Simulation summary

We ran HISS on the (110) Ga₄Co₅Mg surface in #123 (8.1-Å-thick slab) and found that its theoretical band gap is 0.00 eV.

We ran HSE06 on BiAuRb₂Cs₃Sb in #160 and found that its theoretical band gap is 1.19 eV.

When the (110) Ti₃HfC₂N₂ surface in #99 (8.7-Å-thick slab) is calculated with HISS, the theoretical band gap is 0.00 eV.

We ran HISS on the (010) Cu₂GeS₃ surface in #36 (9.6-Å-thick slab) and found that its theoretical band gap is 2.24 eV. In experiments on bulk Cu2GeS3 (Cc), the band gap is 1.59 eV (exciton photoluminescence).

We ran PBEsol on B1 CeN and found that its theoretical band gap is 0.00 eV. As measured, CeN (Fm-3m) has a band gap of 0 eV (a metal, no gap).

When the (110) MoZr₂Mg surface in #123 (4.8-Å-thick slab) is calculated with PBEsol, the theoretical band gap is 0.00 eV.

When the (010) ZnCd₄S₄Te surface in #44 (8.3-Å-thick slab) is calculated with r2SCAN, the theoretical band gap is 1.31 eV.

We ran HSE06 on the (112̄0) Zr₂HfS₆ surface in #164 (4.7-Å-thick slab) (remark: doubtful: the cells may differ in a second way, such as a distortion that only some of them made, so their differences needn't come from the stated change) and found that its theoretical band gap is 1.11 eV.

We ran vdW-DF3-opt1 on the (101) WVSi₄ surface in #123 (8.8-Å-thick slab) and found that its theoretical band gap is 0.00 eV.

When the (110) ZnSr₂PAs surface in #36 (8.2-Å-thick slab) is calculated with r2SCAN+D3(BJ)-ATM, the theoretical band gap is 1.40 eV.

We ran HISS+SOC on the (11-20) surface of CdSnO3 in R3c (11.1 Å film) and found that its theoretical band gap is 3.12 eV. When bulk CdSnO3 (perovskite) is measured, the band gap is 3.0 eV.

When ScFeC2 in P4/nmm is calculated with r2SCAN, the theoretical band gap is 0.00 eV.

When the (100) BiCoLa₃ surface in #140 (3.7-Å-thick slab) is calculated with HSE06, the theoretical band gap is 0.00 eV.

We ran r2SCAN on the (112̄0) ZrTaCSn surface in #164 (8.2-Å-thick slab) and found that its theoretical band gap is 0.00 eV.

When the (11-20) surface of Sr2PtAl in R3m (8.7 Å film) is calculated with r2SCAN, the theoretical band gap is 0.00 eV.

We ran PBEsol on the (010) LiO surface in #62 (9.8-Å-thick slab) and found that its theoretical band gap is 2.13 eV. When bulk LiO (P63/mmc) is measured, the optical gap is 3.0 eV (powder, 295 K, UV/Vis diffuse reflectance).

We ran r2SCAN on the (100) CuAuPtTi surface in #119 (11.7-Å-thick slab) and found that its theoretical band gap is 0.00 eV.

We ran HSEsol on Cd3Hg2S3Se2 in C2 and found that its theoretical band gap is 1.00 eV.

We ran r2SCAN on the (112̄0) Zn₃Rh₄Mg surface in #166 (10.6-Å-thick slab) and found that its theoretical band gap is 0.00 eV.

When Sn₅PbTe₆ in #12 is calculated with r2SCAN, the theoretical band gap is 0.25 eV.

When the (110) surface of Pd8ZnIn2 in C2/m (11.7 Å film) is calculated with PBEsol, the theoretical band gap is 0.00 eV.

We ran HSE06 on the (110) GaCoFeSi surface in #216 (7.9-Å-thick slab) and found that its theoretical band gap is 0.00 eV.

We ran PBEsol+D3(BJ) on the (10-10) surface of Cs3F2Cl in P-3m1 (3.8 Å film) (remark: doubtful) and found that its theoretical band gap is 4.49 eV.

When RuBaP in #129 is calculated with vdW-DF2, the theoretical band gap is 0.00 eV.

We ran r2SCAN on the (110) Y₂MgSe₃ surface in #139 (11.2-Å-thick slab) and found that its theoretical band gap is 0.00 eV.

We ran PBEsol on the (11-20) surface of Sr2CuSi in R3m (8.3 Å film) and found that its theoretical band gap is 0.00 eV.

When the (112̄0) CrTaB₄ surface in #191 (4.6-Å-thick slab) is calculated with PBEsol, the theoretical band gap is 0.00 eV.

We ran HSE06+D3(BJ) on a two-dimensional crystal of CaSb₂F₁₂ in #5 (1 layer thick) and found that its theoretical band gap is 7.48 eV.

When NiCu₂Co₂ in #12 is calculated with optB88-vdW+SOC, the theoretical band gap is 0.00 eV.

When the (110) Mn₃Cr₂V surface in #123 (9.9-Å-thick slab) is calculated with HSE06, the theoretical band gap is 0.00 eV.

When the (110) ZnAgSc₄ surface in #123 (6.9-Å-thick slab) is calculated with LDA, the theoretical band gap is 0.00 eV.

When the (101) Ga₂Sr₃O₆ surface in #139 (3.8-Å-thick slab) is calculated with MS1, the theoretical band gap is 2.37 eV.